Computed values

When CuAuIn2Se4 [No. 111] is calculated with r2SCAN+rVV10, the average volume per atom is 26 A^3/atom.
Measurements on NaMnF4 (P21/c) find a volume of 12.81 Å³/atom (diffraction). When NaMnF4 [No. 14] is calculated with HSE06, the average volume per atom is 13 A^3/atom.